Computed values

With r2SCAN+D3(BJ), we obtain for monoclinic Sn2VS4Te2 (space group Cm) a ΔHf of -0.51 eV per atom.
Experiment gives C14H8Se2 (Pbca) at ambient pressure a volume of 11.95 Å³/atom (293 K, diffraction). Calculations on orthorhombic C14H8Se2 (space group Pbca) (at 1 GPa) with r2SCAN+rVV10 yield a volume per atom of 10.5 Å³/atom.
Calculations on tetragonal SrMg2Hg2 (space group I4/mmm) with HISS yield a computed band gap of 0.00 eV.
Calculations on hexagonal Sc3Pd2In4 (space group P-6) with r²SCAN yield a ΔHf of -0.74 eV per atom.
Calculations on MgSc2GeO6 (space group R3) with MS0 yield a computed direct gap Eg,dir of 4.956 eV.
With GGA-PBEsol, we obtain for tetragonal Li3PuO4 (space group I4/mmm) a volume per atom of 10.0 Å³/atom.
Calculations on tetragonal AgCu2PS4 (space group I-42m) with SCAN yield a computed direct gap Eg,dir of 1.704 eV.
With vdW-DF, we obtain for rhombohedral Ca4Co3Ir3Pb2 (space group R-3m) (+3% biaxial strain in the (0001) plane) a DOS within ~0.4 eV of EF of 0.989 states/eV per atom, a spin polarisation near the Fermi level of -41.49 % and a maximum site-projected spin moment of 1.394 Bohr magnetons.
With rSCAN, we obtain for hexagonal Pd2Pb (space group P63/mmc) (+2% biaxial strain in the (0001) plane) (remark: doubtful: the average over energy may be far from the value at the Fermi level itself, and can even change the other way) a DOS within ~0.2 eV of EF of 0.479 states/eV per atom.
Calculations on MnAlO3 (space group R-3) with GGA-PBEsol (remark: not the ground state) yield a ΔHf of -2.23 eV per atom.
In experiments on NbO2 (I), the formation enthalpy is -794.96 kJ/mol (single crystal, 298.15 K, oxygen bomb calorimetry). Calculations on NbO2 (space group Pbca) with GGA-PBEsol yield a ΔHf of -2.60 eV per atom.
Experimentally, NiTe2 (P-3m1) has a formation enthalpy of -21 kcal/mol (298 K). With RPA@r2SCAN, we obtain for rhombohedral NiTe2 (space group R-3m) a ΔHf of -0.17 eV per atom.
Calculations on cubic PtIn4 (space group Im-3m) with GGA-PBEsol yield an incompressibility of 70 GPa.
Calculations on rhombohedral BaMg2As2O8 (space group R-3) with r²SCAN yield a ΔHf of -2.39 eV per atom.
Calculations on Bi12HfO20 (space group I23) (+1.2% biaxial strain in the (001) plane) with HSE yield a computed direct gap Eg,dir of 3.878 eV.
With r²SCAN, we obtain for rhombohedral BaRa2Sc3Si3H3 (space group R3) a me* of 1.27 m_0.
With PET-OMat-S (machine-learned potential), we obtain for orthorhombic IrAuCu4 (space group Pmmm) a ΔHf of 0.06 eV per atom.
Calculations on monoclinic MgGa2HfN4 (space group P2/m) with LAK yield a me* of 0.48 m_0.
With MACE-MPA-0 (machine-learned potential), we obtain for TiV2W (space group Immm) an incompressibility of 176 GPa.
Calculations on monoclinic Hf4Co3Au (space group Pm) with SevenNet-l3i5 (machine-learned potential) yield a ΔHf of -0.41 eV per atom.
With LDA, we obtain for trigonal NbGeC2 (space group P3m1) (+2% biaxial strain in the (0001) plane) a volume per atom of 13.0 Å³/atom.
With PET-MAD-S 1.6 (machine-learned potential), we obtain for rhombohedral Zr2NbMo3 (space group R-3m) a softest optical mode frequency at q = 0 (negative if unstable) of 145.6 cm^-1.
With PET-OMat-S (machine-learned potential), we obtain for tetragonal BaCo2Pb2 (space group I4/mmm) a ΔHf of 0.11 eV per atom.
With GGA-PBEsol, we obtain for tetragonal Hf4Ni4TlInSb2 (space group I-4) a volume per atom of 18.4 Å³/atom.